formula  space group  case  functional  remark  cell volume per atom [Å³/atom]  experimental value
NbNi5  #216  under an applied pressure of 6 GPa  TM  -  11.3  -
Mg4La4BiP3O2  #38  -  MACE-MPA-0 (machine-learned potential)  -  20.7  -
PdNiIn2Bi  #156  (10-10)-plane biaxial strain: +2.25%  r2SCAN meta-GGA  -  21.0  -
B4NP2As  P3m1  at 7.5 GPa  r2SCAN0  -  10.2  -
V2WO8  P1  -  DFT (PBEsol)  -  12.8  -
Nb8V  #139  -  DFT (PBEsol)  -  17.0  -
SiC  #8  -  PET-OMat-S (machine-learned potential)  -  11.4  SiC (R3m): volume = 10.33 Å³/atom (diffraction)
SrAs2Se3S  #1  P1 site ordering, fraction of unlike pairs = 36%  r2SCAN meta-GGA  -  29.2  -
Ta15Ru  #221  under an applied pressure of 5 GPa  PET-OMAD-S (machine-learned potential)  -  16.9  -
BaMgAg2Al  I-4m2  -0.5% uniaxial strain along [110]  MACE-MPA-0 (machine-learned potential)  -  25.4  -
MgGa2Se3Te  P1  P1 order with 42% unlike pairs  HSE06 hybrid DFT  -  27.4  -
Nb2Ni2Zn3  #12  uniaxial strain ∥ [010]: -1%  DFT (PBEsol)  -  13.8  -
Hf2Zr2NbN5  R-3m  -  PET-OMat-S (machine-learned potential)  -  11.7  -
CdAl2SnO6  #164  -  MACE-MPA-0+D3(BJ) (machine-learned potential)  -  11.6  -
BaCuAg2In  #107  uniaxial strain ∥ [001]: +3%  DFT (PBEsol)  -  23.6  -
Hg3SnSe2Te2  #99  -  PET-OMat-S (machine-learned potential)  doubtful: it relaxed to a cell whose proportions differ from the given one's by over 8%  29.1  -
LaCuV2O7Cl  P4/mmm  -  r2SCAN meta-GGA  -  12.9  -
Cu2SiSe3  #9  (010)-plane biaxial strain: -0.8%  DFT (PBEsol)  -  20.2  -
As4S2TeSeCl4  #8  -  r2SCAN+D3(BJ)  -  24.5  -
Mn2FePd9  #164  -  PET-OMat-S (machine-learned potential)  -  14.9  -
LiYbCd  #187  uniaxial strain ∥ [11-20]: -3%  r2SCAN meta-GGA  -  24.8  -
Ga6S2Se2Te5  #12  -  r2SCAN+D3(BJ)  -  26.0  -
CoRu5Sn6  #12  (001)-plane biaxial strain: -1.2%  CHGNet 0.3.0 (machine-learned potential)  -  19.4  -
AgBiTe2  #122  -  HSE06 hybrid DFT  -  38.5  AgBiTe2 (P-3m1): volume = 29.89 Å³/atom (diffraction)